First-principles data

- Ti2NbN3(010) surface (space group Immm), film thickness 8.6 Å: GGA-PBE work function 2.84 eV
- In2GaAlAs3P (space group Cm): PBE0@PBE calculated band gap 1.87 eV
- titania(11-20) surface (space group P6222), film thickness 6.7 Å: r²SCAN mean distance to the nearest neighbour 1.810 Å, distance between the film's outermost nuclei 4.418 Å, shortest distance between two atoms 1.802 Å
- zinc monoarsenide(001) surface (space group Pbca), film thickness 11.5 Å: BLYP+D3 surface energy 0.89 J/m2
- MgZn2-type ZrOs2(10-10) surface, film thickness 13.4 Å: GGA-PBEsol surface energy 3.05 J/m2
- Ta2HfAlC2 (space group P-6m2), tin incorporated on the aluminum sublattice (next to 6 Al and 6 Ta), 1 in every 6 substituted: GGA-PBE density of states within about 0.4 eV of the Fermi level 0.373 states/eV per atom
- Ca3SnTa4O14 (space group R-3m): SCAN (remark: doubtful: it includes the strain energy of another functional's geometry) formation energy -3.10 eV/atom
- BaSrHfZrO6 (space group Pmmm): GGA-PBE (remark: doubtful: the cell and its end members may not have kept one structure) energy of mixing from Ba2HfZrO6 and Sr2HfZrO6 in the P4/mmm structure 1.252 meV/atom
- KTiS2(11-20) surface (space group R-3m), film thickness 3.7 Å: GGA-PBE mean distance to the nearest neighbour 2.603 Å, distance between the film's outermost nuclei 2.515 Å, shortest distance between two atoms 2.361 Å
- BaPtSb (space group P-6m2): GGA-PBEsol lattice constant a 4.538 Å, lattice constant c 4.884 Å, density 8.660 g/cm³, mean distance to the nearest neighbour 2.940 Å, shortest distance between two atoms 2.620 Å; vs lab value: a = 4.535, c = 4.884 Å
- InGa2SbAs2 (space group P3m1), cadmium incorporated on the gallium sublattice (next to 1 As and 3 Sb), with 25% cadmium: revTPSS density of states within about 0.4 eV of the Fermi level 0.155 states/eV per atom
- cubic Laves phase ZrV2, molybdenum incorporated on the zirconium sublattice, 1 in every 8 substituted: SCAN (remark: doubtful) density of states within about 0.4 eV of the Fermi level 1.579 states/eV per atom
- Zn2PBr (space group R3m), neutral zinc vacancy (3-fold site), supercell of 28 atoms: GGA-PBEsol mean outward shift of the defect site's first shell of neighbours -0.230 Å, largest shift of a host atom 0.232 Å
- SrRuBi2 (space group C2/m), neutral ruthenium vacancy, supercell of 32 atoms: AM05 (remark: doubtful) density of states within about 0.4 eV of the Fermi level 0.494 states/eV per atom
- TiNiGe2(100) surface (space group Pmn21), film thickness 9.8 Å: r²SCAN surface energy 1.16 J/m2
- wurtzite indium(III) nitride(11-20) surface, film thickness 7.1 Å: GGA-PBE surface energy 1.24 J/m2
- Zn3Tl3Al2GaO12 (space group Cm): GGA-PBE calculated band gap 0.68 eV
- InBP2 (space group P3m1): GGA-PBE density of states within about 0.2 eV of the Fermi level 0.102 states/eV per atom
- beta-Ge3N4 (space group P63/m), (0001) surface, 4.6 Å film: HSE06@PBE ionization energy 6.91 eV
- PtInGa (space group F-43m), (110) surface, 10.9 Å film: GGA-PBEsol work function 4.46 eV
- NbMoN2 (space group P63/mmc), (11-20) surface, 4.3 Å film: GGA-PBE density of states within about 0.2 eV of the Fermi level 0.591 states/eV per atom
- zinc(II) sulfide(11-20) surface (space group R3m), film thickness 3.8 Å: GGA-PBE ionization energy 6.22 eV; vs lab value: ZnS (phase not stated): ionisation energy = 7.5 eV (photothreshold)
- eta-AuSn4 (space group Ccce): revPBE density of states within about 0.4 eV of the Fermi level 0.403 states/eV per atom
- Hf2CN (space group P4/mmm): GGA-PBEsol lattice constant a 3.217 Å, lattice constant c 4.547 Å, density 13.52 g/cm³, mean distance to the nearest neighbour 2.273 Å, shortest distance between two atoms 2.273 Å
- niobium disulphide, neutral sulfur vacancy in a sheet, supercell of 36 atoms: GGA-PBE (remark: doubtful) density of states within about 0.4 eV of the Fermi level 0.549 states/eV per atom
- AlInTeSe, atomically thin sheet: HSE06 (remark: doubtful: it includes the strain energy of another functional's geometry) energy of mixing from In2TeSe and Al2TeSe as such sheets -1.065 meV/atom
- ordered Sn1.5Si1.5N4 (space group P-6), indium incorporated on the silicon sublattice, 1 in every 6 substituted: r²SCAN substitution energy 4.62 eV
- TiZrCN (space group P4/mmm), (110) surface, 9.0 Å film: LDA density of states within about 0.2 eV of the Fermi level 0.271 states/eV per atom
- orthorhombic tridymite (silicon dioxide) (space group C2221), (110) surface plane, film thickness 4.4 Å: GGA-PBEsol mean distance to the nearest neighbour 1.628 Å, distance between the film's outermost nuclei 2.259 Å, shortest distance between two atoms 1.609 Å
- VSnS4 (space group C2/m), atomically thin sheet, 1 layer thick: rVV10 net magnetic moment 0.13 μB/atom
- Ge2Sb2Se2S3 (space group Cm): GGA-PBE (remark: doubtful: it includes the strain energy of another functional's geometry) formation energy -0.20 eV/atom
- WGeSi(100) surface (space group I4mm), film thickness 4.9 Å: PET-OMat-S (machine-learned potential) surface energy 2.00 J/m2